Q: What does r2SCAN+D3(BJ) give for a neutral Te antisite on the Se site (site 4 of 4) in Zn<sub>3</sub>Mg<sub>2</sub>Se<sub>4</sub>Te [No. 160] (40-atom supercell, referenced to the pure elements)?
A: The formation enthalpy is 1.1 eV.

Q: What does HSE06 give for Ga<sub>6</sub>AuLa [No. 123]?
A: The calculated band gap is 0.0 eV.

Task: estimate the r²SCAN result for a Pt substitutional on Ni (next to 6 Cu and 6 Ni) in Al<sub>2</sub>Cu<sub>3</sub>Ni [No. 156] (with 25% platinum) (remark: doubtful).
Answer: largest local magnetic moment (spin contribution) 0.512 Bohr magnetons

Q: What does HSE06 give for NbPbO<sub>3</sub> [No. 221]?
A: The average DOS within approximately ±0.4 eV of the Fermi level is 0.268 states/eV per atom.

Q: What does HSE06 give for a neutral vacant La site (next to 1 Ag and 1 O) in Ag<sub>2</sub>La<sub>4</sub>O [No. 139] (35-atom supercell, referenced to the pure elements) (remark: doubtful: it includes the strain energy of another functional's geometry)?
A: The formation enthalpy is 1.9 eV.

Task: estimate the rVV10 result for AlSeAt [No. 12].
Answer: cell length a 15.07 Å, cell parameter along the b axis 4.010 Å and length of lattice vector c 7.159 Å

Task: estimate the rev-vdW-DF2 result for the (010) surface of LaRuSi2 [P21/m] (10.2 Å film) (remark: doubtful: it includes the strain energy of another functional's geometry).
Answer: surface formation energy 1.6 J m-2

Q: What does GW (G0W0@r2SCAN) give for a neutral vacant P site (site 1 of 2) in Al<sub>3</sub>N<sub>2</sub>P [No. 8] (36-atom simulation cell)?
A: The calculated widest band gap in the vicinity of the Fermi level is 0.839 eV and the calculated gap between the highest occupied and lowest unoccupied levels is 0.839 eV.

Q: What does r2SCAN+SOC give for the neutral Ba self-interstitial in Ga<sub>4</sub>Pd<sub>2</sub>RhBa [No. 166] (32-atom simulation cell)?
A: The average DOS within approximately ±0.4 eV of the Fermi level is 0.380 states/eV per atom.

Q: What does LDA give for a Cr substitutional on W in hexagonal WC [No. 187] (1 out of 18)?
A: The average DOS within approximately ±0.4 eV of the Fermi level is 0.187 states/eV per atom.

Task: estimate the DD-PBE0 result for a Ge substitutional on P in MgP<sub>2</sub>H<sub>10</sub>O<sub>10</sub> [No. 2] (1 out of 4).
Answer: calculated widest band gap in the vicinity of the Fermi level 4.607 eV, calculated gap between the highest occupied and lowest unoccupied levels 4.059 eV, net spin magnetization integrated over the cell 1 Bohr magnetons and largest local magnetic moment (spin contribution) 0.107 Bohr magnetons

Task: estimate the HSE06 result for the (010) surface plane of Al<sub>5</sub>P<sub>2</sub>As<sub>2</sub>Sb [No. 8] (4.0 Å slab).
Answer: surface formation energy 0.6 J m-2

Task: estimate the optB88-vdW result for a neutral B antisite on the C site (site 2 of 2) in YLaBC<sub>2</sub> [No. 107] (25-atom simulation cell).
Answer: average DOS within approximately ±0.4 eV of the Fermi level 0.299 states/eV per atom

Q: What does mBEEF give for a W substitutional on Cr in CrPO<sub>5</sub> [No. 9] (1 out of 4) (remark: doubtful: it includes the strain energy of another functional's geometry)?
A: The substitutional energy is -2.6 eV.

Task: estimate the HSEsol result for the (010) surface plane of Sc<sub>6</sub>SiSe<sub>3</sub>S<sub>2</sub> [No. 12] (11.2 Å slab).
Answer: average DOS within approximately ±0.2 eV of the Fermi level 0.459 states/eV per atom

Task: estimate the r2SCAN+SOC result for a neutral Mo-on-W antisite (next to 7 Mo and 1 W) in W3Mo13 [Amm2] (32-atom cell).
Answer: average DOS within approximately ±0.4 eV of the Fermi level 0.590 states/eV per atom

Task: estimate the r²SCAN result for an In substitutional on Hf (site 2 of 2) in Hf<sub>3</sub>Ba<sub>4</sub>S<sub>10</sub> [No. 139] (1 out of 6) (remark: doubtful: the moment doesn't fit the electron count, so bands are partly filled on this k-mesh).
Answer: net spin magnetization integrated over the cell 0.745 Bohr magnetons and largest local magnetic moment (spin contribution) 0.055 Bohr magnetons

Q: What does MVS give for HfSTe [No. 6] (remark: doubtful: the gap is so narrow that the bands may be crossed or inverted)?
A: The calculated lowest direct band-gap energy E<sub>dir</sub> is 0.235 eV.

Q: What does LDA give for the (100) surface plane of NpAsS [No. 129] (3.8 Å slab)?
A: The surface formation energy is 1.3 J m-2.

Task: estimate the RPA@PBEsol result for C15b Ni<sub>5</sub>Hf (remark: doubtful: it includes the strain energy of another functional's geometry).
Answer: E<sub>form</sub> -0.3 eV atom⁻¹

Task: estimate the HSE06 result for Bi<sub>2</sub>GdO<sub>4</sub>Cl [No. 123] (at a (001) biaxial strain of -3%).
Answer: calculated widest band gap in the vicinity of the Fermi level 2.767 eV, calculated gap between the highest occupied and lowest unoccupied levels 2.767 eV and largest local magnetic moment (spin contribution) 6.889 Bohr magnetons
Measurements on unstrained Bi2GdO4Cl (P4/mmm) find a band gap of 2.34 eV (powder, diffuse reflectance).

Task: estimate the PBEsol result for a (001) slab of Ta<sub>2</sub>TiGe<sub>6</sub> (t<sub>film</sub> ≈ 14 Å, surface ∥ parent {0001}_hex, Zr replacing the outermost Ta).
Answer: average nearest-neighbor distance ⟨d<sub>NN</sub>⟩ 2.660 Å, thickness t measured between outermost atomic centres 11.46 Å and nearest-neighbor distance between a substituted site and the rest of the film 2.728 Å

Q: What does PET-OMat-S (machine-learned potential) give for Ta4FeZn [P4/mcc]?
A: The single-crystal elastic constant C44 is 70.46 GPa, the VRH Poisson's ratio is 0.346, the polycrystalline P-wave velocity is 4.274 km s⁻¹, the transverse acoustic velocity v<sub>T</sub> in polycrystalline form is 2.075 km s⁻¹ and the Debye temperature (elastic) is 273.5 K.

Q: What does PBEsol give for the (001) surface plane of Mo<sub>5</sub>W<sub>6</sub>Nb [No. 71] (13.4 Å slab)?
A: The surface formation energy is 3.4 J m-2.